Computed values

Mn3(BO3)2 [Pnnm] was studied in HSE06, where its calculated band gap Eg equals 4.2 eV. LaPt5 [P6/mmm] was studied in r²SCAN, where its calculated band gap Eg equals 0.0 eV. In experiments on LaPt5 (P6/mmm), the band gap is 0 eV (CaCu5 type, a metal, no gap). K2PbIn2O6 [Cmcm] was studied in DD-RSH-CAM with spin-orbit coupling, where its calculated band gap Eg equals 4.6 eV. Within HSE06, tetragonal CuCdAlTe3 (copper cadmium aluminum telluride) [I-42d, #122] is found to have a calculated band gap Eg of 1.9 eV. cubic magnesium sulphide (MgS) [F-43m, #216] was studied in DD-r2SCANH, where its calculated band gap Eg equals 5.7 eV. NaBaLaWO6 [Pnnn] was studied in HSE06, where its calculated band gap Eg equals 4.1 eV. Li2PbF6 [P-31m] was studied in PBE0, where its calculated band gap Eg equals 6.3 eV. Within HSE06, rhombohedral NaTaN2 (sodium tantalum nitride) [R-3m, #166] is found to have a calculated band gap Eg of 2.3 eV. monoclinic KNN (KNaNb2O6) [Pm, #6] was studied in HSEsol, where its calculated band gap Eg equals 3.3 eV. Within r²SCAN, hexagonal NbMnSi (niobium manganese silicide) [P-62m, #189] is found to have a calculated band gap Eg of 0.0 eV. Within HSE06, trigonal Sr2(CN2)F2 [P-3m1, #164] is found to have a calculated band gap Eg of 5.0 eV. orthorhombic Hg2ZnS3 (mercury zinc sulfide) [Cmc2_1, #36] was studied in r²SCAN, where its calculated band gap Eg equals 0.6 eV. Within HSE06, orthorhombic ZnSiAsP [I2_12_12_1, #24] is found to have a calculated band gap Eg of 1.9 eV. Within HSE06, CaCo2O4 [Pnma] is found to have a calculated band gap Eg of 3.6 eV. Within HSE06, rhombohedral Nb3N2 (niobium nitride) [R-3c, #167] is found to have a calculated band gap Eg of 0.0 eV. calcium ferrite-type strontium indate (start: HSE06) was studied in G0W0@HSE06 with spin-orbit coupling, where its calculated band gap Eg equals 4.3 eV. As measured, it has a band gap of 3.6 eV (tunnel structure). Within HSE06, monoclinic Cu2HgIn2S5 (copper mercury indium sulfide) [Cm, #8] is found to have a calculated band gap Eg of 0.8 eV. orthorhombic scandium(III) telluride (Sc2Te3) [Immm, #71] was studied in HSE06, where its calculated band gap Eg equals 0.7 eV. orthorhombic Pb2In3Br7 (lead indium bromide) [Cmc2_1, #36] was studied in HSE06, where its calculated band gap Eg equals 2.9 eV. 1:2 ordered perovskite barium magnesium tantalate was studied in r²SCAN, where its calculated band gap Eg equals 3.9 eV. Within r²SCAN, monoclinic ZnSb4O9 [P2/c, #13] is found to have a calculated band gap Eg of 2.8 eV. Within HSE06, orthorhombic Sr2TmNbO6 (strontium thulium niobium oxide) [Imm2, #44] (remark: 4f levels left out) is found to have a calculated band gap Eg of 4.5 eV. Within HSE06, tetragonal AgIn2AsTe2 [I-4m2, #119] is found to have a calculated band gap Eg of 0.5 eV. Within HSE06, LiInO2 [I41/amd] is found to have a calculated band gap Eg of 3.4 eV. In experiments on it, the optical gap is 4.0 eV (from a Tauc plot, at an unstated temperature, by diffuse reflectance, on a powder). monoclinic bismuth diselenide (BiSe2) [C2/m, #12] was studied in HSE06+D3, where its calculated band gap Eg equals 1.1 eV. Within DD-r2SCANH with spin-orbit coupling, monoclinic Ag2MgSiSe3S [Cm, #8] is found to have a calculated band gap Eg of 2.3 eV. ZnAlSbTe [R3m] was studied in DD-RSH-CAM with spin-orbit coupling, where its calculated band gap Eg equals 2.0 eV. Within HSE06+D3, trigonal La2SeS2 [P-3m1, #164] is found to have a calculated band gap Eg of 3.0 eV. LaGd2CuO6 [P-1] was studied in r2SCAN+U, where its calculated band gap Eg equals 1.0 eV. Within HSE06+D3, cation-ordered wurtzite Zn3WN4 is found to have a calculated band gap Eg of 4.0 eV. Experimentally, it has a band gap of 4.0 eV (powder, diffuse reflectance). Within r²SCAN, HfZr5N6 [C2/m] is found to have a calculated band gap Eg of 0.0 eV. monoclinic SiSeS [P2_1/c, #14] was studied in optB86b-vdW, where its calculated band gap Eg equals 2.5 eV.